First-principles data

Formula & Symmetry & Case & Theory & Remark & Result & experiment \\
\hline
layered hexagonal (held flat) GaN with Zn on 33.3% of the cation sites and Nb on 16.7% of the cation sites & - & stress-free, one quasi-random Ga24Zn16Nb8N48 cell & r²SCAN & not checked against measurements & a lattice parameter 3.380 Å; unit-cell parameter c 4.723 Å & - \\
SrIrIn$_2$ & Cmcm & axes a < c < b & r²SCAN & - & unit-cell parameter a 4.373 Å; unit-cell parameter b 11.075 Å; c-axis length 8.015 Å & a = 4.348, b = 11.026, c = 7.986 Å (powder, X-ray diffraction, on the paper's own axes) \\
rock salt GaN with Mg on 4.17% of the cation sites and Nb on 2.08% of the cation sites & - & stress-free, one quasi-random Ga45Mg2NbN48 cell & PBEsol & not checked against measurements & a lattice parameter 4.232 Å & - \\
SrSnO$_3$ (perovskite) & - & (001) film at +1% biaxial strain, space group Pnma, pseudocubic axes a ≤ b & PBEsol & not checked against measurements & unit cell parameter a 4.085 Å; unit cell parameter b 4.085 Å; c-axis length 4.011 Å; V/Z 66.92 Å³; mean interoctahedral B–X–B bond angle 155.9 deg & - \\
planar-constrained hexagonal h-GaN with 25% of the cations replaced by Mg and 12.5% by Nb & - & stress-free, one quasi-random Ga30Mg12Nb6N48 cell & r²SCAN+rVV10 & not checked against measurements & a lattice parameter 3.416 Å; unit-cell parameter c 4.519 Å & - \\
rocksalt Al$_{0.83}$Sc$_{0.17}$N with O on 6.25% of the anion sites and compensating vacancies on 2.08% of the cation sites & - & stress-free, one quasi-random Al39Sc8N45O3 cell & PBEsol & not checked against measurements & a lattice parameter 4.129 Å & - \\
Pt$_2$Al & Pmma & axes b < c < a & r²SCAN & - & unit-cell parameter a 16.366 Å; unit-cell parameter b 3.925 Å; c-axis length 5.463 Å & a = 16.297, b = 3.921, c = 5.439 Å (on the paper's own axes) \\
polar orthorhombic HfO$_2$ (space group 29) with cation-site Al at 6.25% and compensating O vacancies on 1.56% of the O sublattice & - & stress-free, one quasi-random Hf30Al2O63 cell & LDA & not checked against measurements & a lattice parameter 5.167 Å; b-axis lattice parameter 4.959 Å; unit-cell parameter c 4.987 Å & - \\
rutile TiO2 with 1 Zr for Ti in 8 formula units & - & (110) film clamped to the lattice of IrO2, space group P1, the ideal rutile cell's axes a ≤ b & LDA & not checked against measurements; for one orientation of the dopants & unit cell parameter a 4.465 Å; unit cell parameter b 4.467 Å; c-axis length 3.140 Å; V/Z 31.31 Å³; largest departure of a unit-cell angle from 90° 0.2 deg & - \\
Cu3Au-type Pt$_3$Zn & - & - & r²SCAN & - & unit-cell parameter a 3.896 Å & a = 3.893 Å (AuCu3 I type (L1_2)) \\
wurtzite AlN with 8.33% Zn and 8.33% Zr on the cation sublattice & - & (0001) film at +3% biaxial strain, one quasi-random Al40Zn4Zr4N48 cell & PBEsol & not checked against measurements & a lattice parameter 3.267 Å; unit-cell parameter c 4.885 Å & - \\
zinc-blende Al$_{0.75}$Sc$_{0.25}$N doped with 12.5% Ca on the cation sublattice and compensated by 4.17% vacancies on the N sublattice & - & stress-free, one quasi-random Al30Sc12Ca6N46 cell & r²SCAN & not checked against measurements & a lattice parameter 4.593 Å & - \\
ScGe$_2$ & Cmcm & - & PBEsol & - & unit-cell parameter a 3.8584 Å; unit-cell parameter b 14.6403 Å; c-axis length 3.7769 Å & - \\
polar orthorhombic (Pca21) ZrO2 with Al on 6.25% of the cation sites and compensating vacancies on 1.56% of the O sites & - & (001) film at +2% biaxial strain, one quasi-random Zr30Al2O63 cell & PBEsol & not checked against measurements; the polar phase is strongly distorted & a lattice parameter 5.345 Å; b-axis lattice parameter 5.134 Å; unit-cell parameter c 5.000 Å & - \\
w-ZnO:Be with Be at 25% of cation sites & - & (0001) film at +1% biaxial strain, one quasi-random Zn36Be12O48 cell & PBEsol & not checked against measurements & a lattice parameter 3.123 Å; unit-cell parameter c 4.947 Å & - \\
Al,Ta-codoped polar orthorhombic HfO$_2$ (Pca2₁) with 6.25% Al and 6.25% Ta on the cation sites & - & (001) film at 0% biaxial strain, one quasi-random Hf28Al2Ta2O64 cell & r²SCAN & not checked against measurements & a lattice parameter 5.256 Å; b-axis lattice parameter 4.991 Å; unit-cell parameter c 5.037 Å & - \\
Gd-doped layered hexagonal GaN (50% of cation sites, layers held flat) & - & stress-free, one quasi-random Ga24Gd24N48 cell & PBEsol & not checked against measurements & a lattice parameter 3.690 Å; unit-cell parameter c 4.899 Å & - \\
charge-compensated Gd/Ge co-doped polar orthorhombic ZrO$_2$ (Pca2_1) with Gd on 6.25% and Ge on 3.12% of cation sites and vacancies on 1.56% of O sites & - & stress-free, one quasi-random Zr29Gd2GeO63 cell & PBEsol & not checked against measurements & a lattice parameter 5.258 Å; b-axis lattice parameter 5.075 Å; unit-cell parameter c 5.100 Å & - \\
perovskite-phase SrTiO$_3$ with La occupying 4 of the Sr sites and Ga occupying 4 of the Ti sites in 8 formula units & - & one quasi-random cell, stress-free, space group P1, pseudocubic axes a ≤ b ≤ c & r²SCAN+rVV10 & not checked against measurements & unit cell parameter a 3.877 Å; unit cell parameter b 3.888 Å; c-axis length 3.906 Å; V/Z 58.88 Å³; mean interoctahedral B–X–B bond angle 165.4 deg; largest departure of a unit-cell angle from 90° 0.3 deg & - \\
Yb-doped zinc-blende AlN (33.3% of cations replaced) & - & stress-free, one quasi-random Al32Yb16N48 cell & r²SCAN & not checked against measurements & a lattice parameter 4.626 Å & - \\
CuAu-type LiBi & - & - & PBEsol & - & unit-cell parameter a 3.319 Å; c-axis length 4.192 Å & a = 4.75 Å (L1_0, face-centred tetragonal cell) \\
polar orthorhombic (Pca21) Hf0.5Zr0.5O2 with Ba on 6.25% of the cation sites and compensating vacancies on 3.12% of the O sites & - & (111) film at -2% biaxial strain, one quasi-random Hf15Zr15Ba2O62 cell & r²SCAN & not checked against measurements & a lattice parameter 5.273 Å; b-axis lattice parameter 5.019 Å; unit-cell parameter c 5.108 Å & - \\
cubic LuH$_2$ & - & - & PBEsol & - & unit-cell parameter a 4.958 Å & a = 5.033 Å (cubic fluorite-type, powder) \\
SrTiO$_3$ perovskite (1 W_Ti + 1 Sr vacancy per 8 f.u.) & - & lowest arrangement found, stress-free, space group R3, pseudocubic axes a ≤ b ≤ c & r²SCAN+rVV10 & not checked against measurements & unit cell parameter a 3.896 Å; unit cell parameter b 3.896 Å; c-axis length 3.896 Å; V/Z 59.14 Å³; mean interoctahedral B–X–B bond angle 171.8 deg & - \\